Simulation summary

ZnGeSi2N4 [I-4] | DFT (r2SCAN) | DOS within ~0.2 eV of EF: 0.080 states/eV per atom
MgV2O4 [Cmcm] | DFT (r2SCAN) | density ρ: 4.713 g/cm^3 | average nearest-neighbor distance: 1.994 Å | length of lattice vector a: 2.836 Å | lattice constant b: 9.597 Å | c-axis length: 9.846 Å | average nearest-neighbor distance at the 6-coordinate V site: 2.021 Å; vs observed: MgV2O4 (spinel, Fd-3m): density = 4.246 g/cm³ (X-ray density)
C3S8 [P-1], 1 GPa | MACE-MPA-0+D3(BJ) (machine-learned potential) | atomic volume: 19 A^3/atom; vs observed: C3S8 (P-1) at ambient pressure: volume = 20.98 Å³/atom (diffraction)
FeCo3Ge [Cmcm], 2 GPa | r2SCAN+rVV10 | atomic volume: 11 A^3/atom
Li4Si2S5O [Cm] | DFT (PBEsol) (remark: doubtful) | ε∞ (isotropic average): 4.410 | static refractive index n(0) averaged over directions: 2.100
CuScSe2 [P3m1] | HSEsol | atomic volume: 20 A^3/atom
VHfS2Se2 [P-3m1] | DFT (PBEsol) (remark: doubtful: it includes the strain energy of another functional's geometry) | ΔEf: -1.1 eV/atom
ZrScRu [Pmmm] | r2SCAN-L | DOS within ~0.4 eV of EF: 0.831 states/eV per atom
NaGeBiTe3 [P3m1], uniaxial strain ∥ [0001]: -1% | optB88-vdW | computed Eg: 0.9 eV
Ag2AuCu5 [Amm2], 10 GPa | PET-OMat-S (machine-learned potential) | atomic volume: 13 A^3/atom
MgZr3C2 [P63/mmc] | DFT (PBEsol) | DOS within ~0.4 eV of EF: 0.557 states/eV per atom
Mo2S3 [P21/m], (001) in-plane biaxial strain of +1.5% | DFT (r2SCAN) | E(ε) − E(0): 3.919 meV/atom | average in-plane stress (σxx + σyy)/2 (tensile > 0): 2.688 GPa
Mg5BeNiSe8 [Immm] | PET-MAD-S 1.6 (machine-learned potential) | bulk elastic modulus: 57 GPa
Sr2GeO2Te2 [C2/m] | DFT (PBEsol) | harmonic average of the effective mass of holes over crystal directions: 0.342 m₀
MoSSe [P3m1] | DD-r2SCANH | computed lowest direct band-gap energy E_dir: 1.433 eV
Ti3Ta2NbGe4 [Amm2], +2% biaxial strain parallel to (001), zero out-of-plane strain | SOGGA | computed Eg: 0.0 eV
BaSr2O3 [C2/m] | r2SCAN+D4 | ΔEf: -2.9 eV/atom
BaCrO4 [I41/a] | mTASK | computed lowest direct band-gap energy E_dir: 3.526 eV; vs observed: BaCrO4 (Pnma): band gap = 2.63 eV
LaCoAs [I41md] | OFR2 | DOS within ~0.2 eV of EF: 1.011 states/eV per atom
HfTiPd4 [P42/mmc] | DFT (PBEsol) | atomic volume: 16 A^3/atom
Hf2SSe3 [P3m1], -3% biaxial strain parallel to (0001), zero out-of-plane strain | rev-vdW-DF2 | E(ε) − E(0): 21.05 meV/atom | average in-plane stress (σxx + σyy)/2 (tensile > 0): -4.637 GPa
Na2CaMnP2O8 [P-3m1] | hybrid DFT (HSE06) | density ρ: 3.338 g/cm^3 | average nearest-neighbor distance: 1.734 Å | length of lattice vector a: 5.323 Å | c-axis length: 6.709 Å | average nearest-neighbor distance at the 6-coordinate Ca site: 2.554 Å
KRhF6 [R-3] | DFT (r2SCAN) | ΔEf: -2.1 eV/atom
Cu2In2Te3S [C2], uniaxial strain ∥ [001]: +1.6% | DFT (r2SCAN) | computed Eg: 0.4 eV